Simulation summary

AgCuIn in F-43m, cubic by revPBE -> density of states within about 0.2 eV of the Fermi level 0.401 states/eV per atom, mean Fermi velocity 11.16 10⁵ m/s
TaGa3 in I4/mmm by WC -> density of states within about 0.2 eV of the Fermi level 0.194 states/eV per atom
B2 TiAl in Pm-3m, cubic by GGA-PBE -> density of states within about 0.2 eV of the Fermi level 1.139 states/eV per atom, mean Fermi velocity 2.742 10⁵ m/s
1T-PdTe2, (0001) in-plane biaxial strain of -2.4% by RPBE -> density of states within about 0.2 eV of the Fermi level 0.511 states/eV per atom, mean Fermi velocity 6.257 10⁵ m/s, energy relative to the unstrained cell 10.49 meV/atom, mean in-plane stress, positive in tension -2.613 GPa
ordered GaP0.5As0.5 in R-3m, rhombohedral by r²SCAN -> density of states within about 0.2 eV of the Fermi level 0.458 states/eV per atom, mean Fermi velocity 8.052 10⁵ m/s
Ta in Im-3m, cubic, +3% (001) biaxial strain, out-of-plane dimension fixed by optB88-vdW -> density of states within about 0.2 eV of the Fermi level 1.463 states/eV per atom, mean Fermi velocity 5.524 10⁵ m/s, Drude plasma energy (mean over directions) 8.407 eV, Drude plasma energy (in the basal plane) 8.303 eV, Drude plasma energy (along c) 8.612 eV, resistivity times mean free path, ρλ (mean over directions) 4.405 10⁻¹⁶ Ω m²; vs experiment: unstrained Ta (Im-3m): plasma energy 6.2 eV
WC-type MoP, [1-100] axis strained uniaxially by +1.5% by LDA -> density of states within about 0.2 eV of the Fermi level 0.400 states/eV per atom, mean Fermi velocity 6.103 10⁵ m/s, Drude plasma energy (mean over directions) 5.514 eV, resistivity times mean free path, ρλ (mean over directions) 10.91 10⁻¹⁶ Ω m², energy relative to the unstrained cell 3.004 meV/atom, uniaxial stress, positive in tension 4.517 GPa
HfNbC2 in R-3m, rhombohedral, lattice fixed to that of HfZrC2 by r²SCAN -> density of states within about 0.2 eV of the Fermi level 0.333 states/eV per atom, mean Fermi velocity 6.251 10⁵ m/s, Drude plasma energy (mean over directions) 5.530 eV, Drude plasma energy (in the basal plane) 5.459 eV, Drude plasma energy (along c) 5.668 eV, resistivity times mean free path, ρλ (mean over directions) 11.03 10⁻¹⁶ Ω m²
InAuPdAg in P3m1 by GGA-PBEsol -> density of states within about 0.2 eV of the Fermi level 0.302 states/eV per atom, mean Fermi velocity 8.672 10⁵ m/s, elastic constant C11 97.44 GPa, elastic constant C12 108.2 GPa, elastic constant C13 82.34 GPa, elastic constant C33 194.6 GPa
D019 ZrNi3 in P6_3/mmc, hexagonal by GGA-PBEsol -> density of states within about 0.2 eV of the Fermi level 0.263 states/eV per atom
antiperovskite Ca3GeN by GGA-PBEsol -> density of states within about 0.2 eV of the Fermi level 0.742 states/eV per atom, shear modulus (Hill average) 40.64 GPa, Young's modulus (Hill average) 99.52 GPa, elastic constant C11 108.0 GPa, elastic constant C12 36.29 GPa, elastic constant C44 44.20 GPa
AlP2 in P6/mmm, hexagonal by r²SCAN -> density of states within about 0.2 eV of the Fermi level 0.369 states/eV per atom, mean Fermi velocity 12.65 10⁵ m/s, Drude plasma energy (mean over directions) 11.20 eV, Drude plasma energy (in the basal plane) 12.37 eV, Drude plasma energy (along c) 8.388 eV, resistivity times mean free path, ρλ (mean over directions) 5.633 10⁻¹⁶ Ω m²
AgAl3 in P-6m2, hexagonal by GGA-PBEsol -> density of states within about 0.2 eV of the Fermi level 0.313 states/eV per atom, mean Fermi velocity 10.73 10⁵ m/s, shear modulus (Hill average) 35.81 GPa, Young's modulus (Hill average) 95.15 GPa, elastic constant C11 143.2 GPa, elastic constant C12 62.00 GPa
TiAgAl2 in P3m1 by PW91 -> density of states within about 0.2 eV of the Fermi level 0.918 states/eV per atom, mean Fermi velocity 2.374 10⁵ m/s
Ru2Al3 in I4/mmm, tetragonal by GGA-PBE (remark: doubtful) -> density of states within about 0.2 eV of the Fermi level 0.282 states/eV per atom
B2 YCu by r²SCAN -> density of states within about 0.2 eV of the Fermi level 0.554 states/eV per atom, mean Fermi velocity 6.268 10⁵ m/s
B2 IrAl, (001) in-plane biaxial strain of -1.5% by optB86b-vdW -> density of states within about 0.2 eV of the Fermi level 0.305 states/eV per atom, Drude plasma energy (mean over directions) 4.663 eV, Drude plasma energy (in the basal plane) 4.402 eV, Drude plasma energy (along c) 5.146 eV, resistivity times mean free path, ρλ (mean over directions) 17.32 10⁻¹⁶ Ω m², resistivity times mean free path, ρλ (in the basal plane) 26.11 10⁻¹⁶ Ω m²
SrZn5 in P6/mmm, hexagonal by LAK -> density of states within about 0.2 eV of the Fermi level 0.358 states/eV per atom
AgAu3 in P-3m1, trigonal by GGA-PBE -> density of states within about 0.2 eV of the Fermi level 0.280 states/eV per atom, mean Fermi velocity 12.72 10⁵ m/s
purple plague (AuAl2) in Fm-3m, +1.6% biaxial strain in the (110) plane by WC -> density of states within about 0.2 eV of the Fermi level 0.307 states/eV per atom, mean Fermi velocity 10.61 10⁵ m/s
Mg2Sb in Fm-3m, cubic by LDA -> density of states within about 0.2 eV of the Fermi level 0.651 states/eV per atom, mean Fermi velocity 7.817 10⁵ m/s, Drude plasma energy (mean over directions) 6.519 eV, resistivity times mean free path, ρλ (mean over directions) 9.227 10⁻¹⁶ Ω m²
φ-AgIn2 by GGA-PBEsol -> density of states within about 0.2 eV of the Fermi level 0.390 states/eV per atom
A15 V3Si in Pm-3n, cubic by GGA-PBEsol -> density of states within about 0.2 eV of the Fermi level 1.503 states/eV per atom
C15 ScAl2 in Fd-3m by GGA-PBEsol -> density of states within about 0.2 eV of the Fermi level 0.634 states/eV per atom, shear modulus (Hill average) 74.50 GPa, Young's modulus (Hill average) 176.3 GPa, elastic constant C11 197.1 GPa, elastic constant C12 40.39 GPa, elastic constant C44 72.04 GPa
Mo2ZrTiN4 in P4mm, tetragonal by r²SCAN+SOC -> density of states within about 0.2 eV of the Fermi level 0.607 states/eV per atom
NiSn2 in P-3m1, trigonal by RPBE -> density of states within about 0.2 eV of the Fermi level 0.469 states/eV per atom, mean Fermi velocity 8.451 10⁵ m/s
body-centered cubic Nb, at 20 gigapascals by LDA -> density of states within about 0.2 eV of the Fermi level 1.325 states/eV per atom, mean Fermi velocity 6.252 10⁵ m/s, Drude plasma energy (mean over directions) 10.36 eV, resistivity times mean free path, ρλ (mean over directions) 3.549 10⁻¹⁶ Ω m²; vs experiment: Nb (Im-3m) at ambient pressure: plasma energy 7.91 eV (from infrared Drude fit, optical), product of resistivity and mean free path 3.72 10⁻¹⁶ Ω m² (the material constant of Mayadas et al.)
bcc Hf by r²SCAN -> density of states within about 0.2 eV of the Fermi level 1.856 states/eV per atom, mean Fermi velocity 3.942 10⁵ m/s, Drude plasma energy (mean over directions) 6.413 eV, resistivity times mean free path, ρλ (mean over directions) 5.533 10⁻¹⁶ Ω m², energy relative to the hcp structure 206.9 meV/atom
alpha-Ti by GGA-PBEsol -> density of states within about 0.2 eV of the Fermi level 1.059 states/eV per atom, mean Fermi velocity 2.601 10⁵ m/s, Drude plasma energy (mean over directions) 3.947 eV, Drude plasma energy (in the basal plane) 3.917 eV, Drude plasma energy (along c) 4.006 eV, resistivity times mean free path, ρλ (mean over directions) 11.35 10⁻¹⁶ Ω m²; vs experiment: plasma energy 2.52 eV (Drude fit by eye to infrared optical constants)
tetragonal HfH2 by LDA -> density of states within about 0.2 eV of the Fermi level 0.165 states/eV per atom
LiSnP in P4/nmm by r²SCAN+D3(BJ) -> density of states within about 0.2 eV of the Fermi level 0.428 states/eV per atom
CsCl-type YMg by r²SCAN -> density of states within about 0.2 eV of the Fermi level 1.119 states/eV per atom, mean Fermi velocity 3.439 10⁵ m/s